Calculated properties

When trigonal Bi2SnSb2 in P3m1 (start: PBEsol) is calculated with G0W0@PBEsol, the electron lifetime at 2 eV (G0W0 on PBEsol) is 10.0 fs, the PBEsol+G₀W₀ inelastic mean free path (IMFP) of 2 eV electrons is 10.5 nm, the τ_h at 2 eV (G₀W₀, PBEsol starting point) is 10.1 fs, the hot-hole inelastic scattering length at 2 eV by G0W0 starting from PBEsol is 7.6 nm and the PBEsol+G₀W₀ inelastic mean free path (IMFP) of 5 eV electrons is 1.7 nm.
We ran r²SCAN on tetragonal PdLi4H4 in I4/m and found that its calculated band-gap energy is 0.00 eV.
When the hexagonal MoTaAs2(10-12) surface in P-6m2 is calculated with r²SCAN, the surface energy γ is 1.66 J/m2.
We ran r²SCAN+rVV10 on the tetragonal YI2(1 0 1) surface in I4/mmm and found that its electron work function is 3.89 eV.
We ran r²SCAN on hexagonal Be4Hf3LuGe4 in P-6m2 and found that its electrical resistivity due to phonon scattering at 300 K in the direction of highest conductivity, calculated with r²SCAN is 14.91 μΩ-cm, its resistivity ratio of the least conductive to the most conductive direction at the r2SCAN level is 1.23, its Ziman resistivity ρ_e-ph at T = 77 K (r²SCAN) is 2.15 μΩ-cm, its r2SCAN phonon-limited TCR at 300 K is 0.390 % per K, its τ_Drude (300 K, r2SCAN) is 19.7 fs and its r2SCAN plasma frequency is 3.95 eV.
When tetragonal WAu4O5 in I4 is calculated with r²SCAN+U (remark: with spin-orbit coupling), the ΔE vs. competing phases is 151 meV per atom.
We ran r²SCAN+U on monoclinic Ag2Mg2FeAs3O12 in C2/c and found that its density is 5.16 g cm⁻³ and its ΔE vs. competing phases is -15 meV per atom.
When the cubic Ni3CoSi8(1 1 0) surface in Pm-3m (no spin) is calculated with r²SCAN, the surface energy γ is 1.51 J/m2.
We ran r²SCAN on δ-tantalum oxynitride and found that its volume is 13.1 Å³ per atom. In the lab, TaON (P21/c) shows a volume of 10.66 Å³/atom (diffraction).
When the (10-17) surface of Ba5PrCoHf5O18 in R3 (no spin) is calculated with r²SCAN+rVV10, the surface energy γ is 1.39 J/m2.
We ran r²SCAN on hexagonal WHfC2 in P6_3/mmc and found that its formation energy from the elements is -0.61 eV per atom.
When LiAl3O4(OH)2 in R3m is calculated with r²SCAN, the rigidity modulus is 85 GPa and the Young modulus is 216 GPa.
When tetragonal AuZnCuSiTe4 in I-4 (temperature: 600, bands: hse06, carriers: electrons, doping: 19) is calculated with strained cells' stresses (r²SCAN+rVV10), the longitudinal modulus used as AMSET input is 90 GPa.
We ran r²SCAN+rVV10 on HgZnSnTe4 in I-4 and found that its magnetization M is 0.00 μB per atom.
We ran Boltzmann equation in r²SCAN, with Cd's mass set to 200.6 on trigonal MnCdS2 in P3m1 (temperature: 300, mass of: Cd, mass: 200.6) (remark: without scattering by spins) and found that its phonon thermal conductivity along the b axis at T = 300 K from r²SCAN Boltzmann transport calculations with the mass of one atomic species modified is 7.46 W/mK and its lattice thermal conductivity along the c axis at 300 K (BTE, r2SCAN, one element's mass modified) is 3.50 W/mK.
When rhombohedral Cd3Cu9GeSb3Se13 in R3 (temperature: 300) is calculated with Boltzmann equation in r²SCAN, the average phonon linewidth-to-frequency ratio at 300 K from the Boltzmann transport equation with r2SCAN is 15.34 %.